Calculated properties

In the lab, InN (P63mc) shows a volume of 15.39 Å³/atom (diffraction). With PET-OMat-S+D3(BJ) (machine-learned potential), we obtain for w-InN an atomic volume of 16 Å³/atom.

Calculations on monoclinic IrPd2NiGe2 (space group P21/m, monoclinic) with r²SCAN yield an atomic volume of 15 Å³/atom.

Calculations on RbO3Br (space group R3m) with MACE-MPA-0 (machine-learned potential) (remark: doubtful: it relaxed to a cell whose proportions differ from the given one's by over 8%) yield an atomic volume of 20 Å³/atom.

Experimentally, WP2 (Cmc21) has a volume of 14.64 Å³/atom (diffraction). With PET-OMat-S (machine-learned potential), we obtain for orthorhombic WP2 (space group Cmc21, orthorhombic) an atomic volume of 15 Å³/atom.

Calculations on rhombohedral ScCdInO4 (space group R3m, rhombohedral) with PET-MAD-S 1.6+D3(BJ) (machine-learned potential) yield an atomic volume of 14 Å³/atom.

Calculations on VBGe2 (space group P3m1) with PBEsol yield an atomic volume of 15 Å³/atom.

Calculations on tetragonal MgPbO2 (space group P4mm, tetragonal) with PBE+D3(BJ) yield an atomic volume of 17 Å³/atom.

With PBEsol, we obtain for tetragonal VTaO4 (space group I-4m2, tetragonal) an atomic volume of 12 Å³/atom.